Benchmark for BaZnP2O7 (P-1)

### Volume
| source | value | notes |
|---|---|---|
| PBEsol | 13.03 Å³/atom | calculated |
| HSE06 | 13.41 Å³/atom | calculated |
| r2SCAN+D4 | 12.9 Å³/atom | calculated |
| RPBE | 15.17 Å³/atom | calculated |
| PBE0 | 13.37 Å³/atom | calculated |
| r2SCAN | 13.11 Å³/atom | calculated |
| HSE06+D3 | 12.74 Å³/atom | calculated |
| r2SCAN0 | 12.95 Å³/atom | calculated |
| PBE | 13.83 Å³/atom | calculated |
| HSEsol | 12.85 Å³/atom | calculated |
| r2SCAN+rVV10 | 12.81 Å³/atom | calculated |
| LDA | 12.4 Å³/atom | calculated |
| r2SCAN+D3 | 12.87 Å³/atom | calculated |
| r2SCANh | 13.05 Å³/atom | calculated |
| measured | 13.01 Å³/atom | diffraction |